Cs2TiF6 [Fm-3m], V substituting for Ti, 1 in 4; r2SCAN meta-GGA (remark: doubtful: the run may have ended in a false, metastable or unconverged electronic or spin state); energy of substitution: 3.01 eV
MgLaCu2 [P63/mmc], (10-10) surface, 4.0 Å film; HSE03; vacuum work function: 2.86 eV
TiSnPtS6 [R3]; r2SCAN+rVV10; CBM effective mass: 1.21 m_0
monoclinic ZrSn4S2Se8 [Cm, monoclinic], 2D sheet, N = 2 layers; optB88-vdW; E_vac − E_CBM: 5.81 eV
NbWPd2Si2 [P21/m]; DFT (PBEsol); minimum optical phonon frequency ω_min at the Γ point (imaginary modes negative): 86.08 1/cm
MgZn2O3 [P-3m1], (11-20) surface, 7.5 Å film; HSE06 hybrid DFT; calculated direct band gap: 2.104 eV; vs experimental value: MgZn2O3 (alloy, P63mc): band gap = 3.99 eV (film, optical transmission)
cubic Hf4BN3 [Pm-3m, cubic], neutral V_Hf (next to 6 N), simulation box of 32 atoms; HSE06 hybrid DFT; DOS within ~0.4 eV of EF: 0.179 states/eV per atom
orthorhombic LaYbSeS2 [Cmc21, orthorhombic]; DFT (PBEsol); CBM effective mass: 0.53 m_0
rhombohedral intermetallic La2Y2Zn3Ga [R3m, rhombohedral]; r2SCAN meta-GGA; volumetric mass density: 6.041 g/cm3; mean nearest-neighbor separation: 3.156 angstrom; lattice parameter a: 5.189 angstrom; lattice parameter c: 25.51 angstrom; average distance d_avg from La to the 8 nearest atoms: 3.182 angstrom; average distance d_avg from Y to the 8 nearest atoms: 3.182 angstrom
trigonal intermetallic Au3Ag7Zn [P3, trigonal], neutral Zn_Ag (next to 9 Ag and 3 Au), 33-site supercell, all Δμ = 0 relative to the elemental phases; r2SCAN meta-GGA; formation enthalpy: -0.18 eV
hexagonal Zr6SiSb2 [P-62m, hexagonal], (10-10) surface plane, thickness t = 19.5 Å; r2SCAN+SOC; DOS within ~0.2 eV of EF: 0.589 states/eV per atom
Ba2Hf3O8 [C2/m], (110) surface, 17.1 Å film; AM05; E_vac − E_CBM: 0.75 eV
rhombohedral NaLi4NBr2 [R-3m, rhombohedral]; MACE-MPA-0 (machine-learned potential) (remark: without LO-TO splitting); highest optical phonon frequency at Γ: 669 1/cm
monoclinic lead cadmium telluride Pb4CdTe5 [C2/m, monoclinic]; MACE-MPA-0 (machine-learned potential) (remark: without LO-TO splitting); highest optical phonon frequency at Γ: 133 1/cm
Ga2AsSb [P21], (100) surface, 11.4 Å film; WC (remark: doubtful: it includes the strain energy of another functional's geometry); surface energy σ: 0.49 J/m²
monoclinic CsNa2TaSeS3 [Cm, monoclinic]; r2SCAN meta-GGA; ΔH_mix relative to CsNa2TaS4 (I-42m) and CsNa2TaSe4 (I-42m): -1.056 meV/atom
Hf6GaBi2 [P-62m], neutral Hf-on-Bi antisite, 27-atom cell, from the pure elements; r2SCAN+SOC (remark: doubtful: it includes the strain energy of another functional's geometry); formation enthalpy: 2.40 eV
trigonal vanadium cobalt nickel silicide VCo2NiSi5 [P3m1, trigonal], (11-20) surface plane, thickness t = 3.8 Å; vdW-DF-C09; calculated band-gap energy: 0.00 eV
tetragonal intermetallic CrCo2Zn2 [I4/mmm, tetragonal], neutral H_i, simulation box of 25 atoms; HISS; DOS within ~0.4 eV of EF: 0.365 states/eV per atom
triclinic barium strontium chromium fluoride BaSr2CrF8 [P-1, triclinic], (110) surface plane, thickness t = 10.6 Å; HSE06 hybrid DFT; ionisation energy: 6.10 eV
trigonal calcium manganese iodide Ca2MnI6 [P-31m, trigonal]; rVV10; V/N: 38.0 A^3/atom
tetragonal titanium vanadium germanide Ti4VGe3 [I4/mcm, tetragonal]; PET-OMat-S (machine-learned potential); V/N: 15.6 A^3/atom
trigonal hafnium titanium tin sulfide HfTi2SnS8 [P3m1, trigonal]; SCAN+rVV10; calculated largest eigenvalue gap in the neighborhood of the Fermi level: 0.645 eV; calculated occupied-unoccupied gap: 0.645 eV
tetragonal cesium silver fluoride Cs2AgF5 [P4/mmm, tetragonal], neutral V_F (5-fold site), 32-site supercell, all Δμ = 0 relative to the elemental phases; r2SCAN meta-GGA; formation enthalpy: 1.76 eV